Simulation summary

| formula | space group | case | theory | remark | result | lab value |
|---|---|---|---|---|---|---|
| tetragonal WSi2 | I4/mmm | - | r²SCAN | - | mean atomic volume 13.5 A^3/atom | volume 13.48 Å³/atom (diffraction) |
| monoclinic CaCdBr4 (calcium cadmium bromide) | P2/m, No. 10 | uniaxial strain ∥ [001]: -3% | PBE+D3(BJ) | - | longest Ca bond length in the first coordination shell 2.877 angstrom; mean transverse strain ε_trans 0.918 % | - |
| W2S3Se | - | sheet, +1% uniaxial strain in its plane, at right angles to a shortest lattice vector | optB88-vdW | doubtful | ionization potential 5.56 eV | - |
| orthorhombic intermetallic CuAuSn8 | C222, No. 21 | - | SevenNet-0 (machine-learned potential) | - | Voigt–Reuss–Hill shear modulus 7.50 GPa; Hill-averaged Young's modulus 21.38 GPa; Hill-averaged Poisson ratio 0.426; polycrystalline longitudinal elastic wave velocity vl 2.711 km s⁻¹; transverse wave speed cT in a polycrystalline solid 0.975 km s⁻¹; Debye characteristic temperature from elastic data 112.0 K | - |
| W4Se7Te | Cm | -0.8% uniaxial strain along [010] | PBE+D3(BJ) | - | mean atomic volume 20.3 A^3/atom | - |
| monoclinic Sn2C3Si3 | Cm, No. 8 | uniaxial strain ∥ [001]: +0.75% | WC | - | density of states N(E) averaged over approximately EF ± 0.2 eV 0.149 states/eV per atom | - |
| tetragonal In2AlP2Sb | I-4m2, No. 119 | - | HSE06 | - | theoretical E_gap 1.01 eV | - |
| AlBSb2 | Pmma | - | revTPSS | doubtful: it includes the strain energy of another functional's geometry | formation enthalpy 0.74 eV/atom | - |
| monoclinic ordered In0.75Al0.25N | Pc, No. 7 | - | MS2 | - | mean atomic volume 14.1 A^3/atom | - |
| orthorhombic TiSnO4 (titanium tin oxide) | Pnc2, No. 30 | - | rigid-ion Morse (force field) | - | mean atomic volume 11.1 A^3/atom | - |
| GaAlAsSb | P3m1 | - | MACE-MPA-0 (machine-learned potential) | - | bulk modulus K 59 GPa | - |
| trigonal MgZn2O3 (magnesium zinc oxide) | P3m1, No. 156 | +2.25% equibiaxial strain in (0001), other strain components zero | PBE | - | mean nearest-neighbour distance 2.029 angstrom; shortest Zn nearest-neighbour distance 2.034 angstrom; longest Zn bond length in the first coordination shell 2.046 angstrom | - |
| monoclinic Na3LiFeO3 (sodium lithium iron oxide) | Cc, No. 9 | - | r²SCAN | - | maximum local spin moment 3.540 μ_B | - |
| rhombohedral ScYO3 (scandium yttrium oxide) | R-3, No. 148 | - | SevenNet-0 (machine-learned potential) | - | elastic constant C44 66.50 GPa; Hill-averaged Poisson ratio 0.320; polycrystalline longitudinal elastic wave velocity vl 7.253 km s⁻¹; transverse wave speed cT in a polycrystalline solid 3.729 km s⁻¹; Debye characteristic temperature from elastic data 523.0 K | - |
| monoclinic ordered In0.5Ga0.125Al0.375N | Cm, No. 8 | -0.5% (001) biaxial strain | PBE | - | mean atomic volume 13.3 A^3/atom | - |
| tetragonal YAlGe (yttrium aluminum germanide) | I41md, No. 109 | - | PBEsol | doubtful: it includes the strain energy of another functional's geometry | formation enthalpy -0.66 eV/atom | - |
| monoclinic Na6SiWO8 | P2, No. 3 | +0.5% (100) biaxial strain | PET-OMAD-S (machine-learned potential) | - | mean atomic volume 11.9 A^3/atom | - |
| orthorhombic intermetallic TaNbRu5Pt | Pmm2, No. 25 | - | AM05 | - | mean atomic volume 14.3 A^3/atom | - |
| Ge9Si | I-4m2 | - | r²SCAN | - | formation enthalpy 0.01 eV/atom | - |
| monoclinic intermetallic Ir2CoAl3 | C2/m, No. 12 | - | SevenNet-0 (machine-learned potential) | - | formation enthalpy -0.85 eV/atom | - |
| tetragonal Ca2H2ClBr | P4mm, No. 99 | - | optB88-vdW | - | lowest Γ-point phonon frequency excluding acoustic modes (imaginary reported as negative) 109.9 1/cm | - |
| trigonal ordered ZnS0.5Se0.5 | P3m1, No. 156 | +2% (0001) biaxial strain | PBEsol | - | mean atomic volume 21.4 A^3/atom | - |
| ferroelectric lithium tantalate | R3c, No. 161 | +1% (0001) biaxial strain | PBE | - | strain energy Es 1.265 meV per atom; avg. in-plane stress (+ = tension) 2.179 GPa | - |
| Ba2BiSbO6 | P4/mmm | +3.6% shear strain between [001] and [110] | PET-OMAD-S (machine-learned potential) | - | strain energy Es 2.988 meV per atom; τ_shear 1.705 GPa | - |